First-principles data

HfGeSe (100) [P4/nmm], 7.4 Å slab | PBEsol | surface formation energy 1.36 J m-2
Zr₃RhCu₂Al₃ [P31m] | r2SCAN+D3(BJ)-ATM | density of electronic states g(E) within roughly 0.4 eV on either side of the Fermi level 0.698 states/eV per atom
Ga₃AlAs₂Sb₂ [P1], neutral H in an interstitial position (Hᵢ), 32-atom supercell, elemental reference states | r2SCAN+D4 (remark: doubtful: it includes the strain energy of another functional's geometry) | E_form 1.34 eV
HfNbCrN₃ [C2/m] | HSE06 (remark: not the ground state) | density of electronic states g(E) within roughly 0.4 eV on either side of the Fermi level 0.212 states/eV per atom | spin polarization P close to the Fermi level 31.77 % | maximum atom-resolved spin moment 3.120 μ_B
BaMg₉Al₃ [C2/m], substitutional Zn on the Mg site (Zn_Mg) (10-fold site), 1 of 36 replaced | PBEsol | density of electronic states g(E) within roughly 0.4 eV on either side of the Fermi level 0.419 states/eV per atom
Cs4PtO4 [I4/m], F substituting for O, 1 in 16 | HSE12 | density of electronic states g(E) within roughly 0.4 eV on either side of the Fermi level 0.282 states/eV per atom
KNa₂CrO₄ (100) [I4̄2m], 14.4 Å slab | PBEsol | WF 3.30 eV
Pb₈S₅Se₃ [Pm] | DD-r2SCANH | calculated largest gap near EF 0.896 eV | calculated energy of the lowest unoccupied state relative to the highest occupied state 0.896 eV
LaAlGeO₅ [C2/c], neutral vacancy on the O sublattice (V_O) (next to 2 Al), 32-atom supercell, elemental reference states | N12 | E_form 6.56 eV
CdAt₂ [C2/m] | r2SCAN+rVV10 | hole effective mass (harmonic mean over directions) 0.641 m₀ | shear modulus (VRH average) 8.84 GPa | isotropic Young's modulus in the Voigt–Reuss–Hill (VRH) scheme 22.91 GPa | isotropic Poisson ratio (VRH) 0.296
In₃SbSe₂ [I4/mmm] | HSE06 (remark: doubtful) | density of electronic states g(E) within roughly 0.4 eV on either side of the Fermi level 0.245 states/eV per atom
In2Ga2Al3N7 [Cm], Ge substituting for Al (site 3 of 3), 1 in 6 | rev-vdW-DF2 (remark: doubtful: it includes the strain energy of another functional's geometry) | substitution energy 3.80 eV
ZrSnS₃Se [P3m1], substitutional Al on the Sn site (Al_Sn) (site 1 of 2), 1 of 6 replaced | r2SCAN+D3(BJ) | substitution energy -0.45 eV
Hf₄TaN₄ [I4/m] | MACE-MPA-0 (machine-learned potential) | enthalpy of formation -1.53 eV/atom
LaAu₃As₂ (100) [P1̄], 8.4 Å slab | HSE06 | density of electronic states g(E) within roughly 0.2 eV on either side of the Fermi level 0.145 states/eV per atom
ErCo₂Ge₂ [I4/mmm] | PBEsol | unit-cell edge length a 3.885 Å | cell parameter along the c axis 10.08 Å | crystal density 9.392 g/cm³ | mean nearest-neighbor separation 2.447 Å | shortest interatomic distance d_min 2.301 Å [measured: a = 3.95, c = 10.01 Å (powder X-ray diffraction)]
ScTiRh [P4/nmm], Fe substituting for Rh, 1 in 8 | r2SCAN+rVV10 | density of electronic states g(E) within roughly 0.4 eV on either side of the Fermi level 0.863 states/eV per atom
Ba₂MgP₂ [Ibam], substitutional S on the P site (S_P), 1 of 12 replaced | mBEEF | calculated largest gap near EF 1.278 eV | calculated energy of the lowest unoccupied state relative to the highest occupied state 0.000 eV
TiAu₂Zn₂ (001) [Cmcm], 4.3 Å slab | HSE06 (remark: doubtful: it includes the strain energy of another functional's geometry) | surface formation energy 1.09 J m-2
Mg2Pb3S5 [C2/m], neutral S-on-Pb antisite (site 2 of 2), 40-atom cell | PBEsol+D3(BJ) | calculated largest gap near EF 0.650 eV | calculated energy of the lowest unoccupied state relative to the highest occupied state 0.650 eV
Ca₂WO₅ [C2], substitutional Sc on the Ca site (Sc_Ca), 1 of 8 replaced | HSE06 (remark: doubtful) | calculated largest gap near EF 3.440 eV | cell spin magnetic moment 0.000 μ_B | maximum atom-resolved spin moment 0.210 μ_B
RbNbAsO₅Cl [P4/nmm], substitutional Zr on the Nb site (Zr_Nb), 1 of 4 replaced | HSE06 | unit-cell edge length a 6.718 Å | cell parameter along the c axis 7.770 Å | average distance from the impurity site to its closest neighbour 1.841 Å | ΔV_atom/V_atom -0.572 %
PtSSe [Cm] | r2SCAN+D3(BJ) | shear modulus (VRH average) 32.65 GPa | isotropic Young's modulus in the Voigt–Reuss–Hill (VRH) scheme 79.57 GPa | isotropic Poisson ratio (VRH) 0.219
NaScS₂ (112̄0) [R3̄m], 7.4 Å slab | r2SCAN+rVV10 | surface formation energy 0.94 J m-2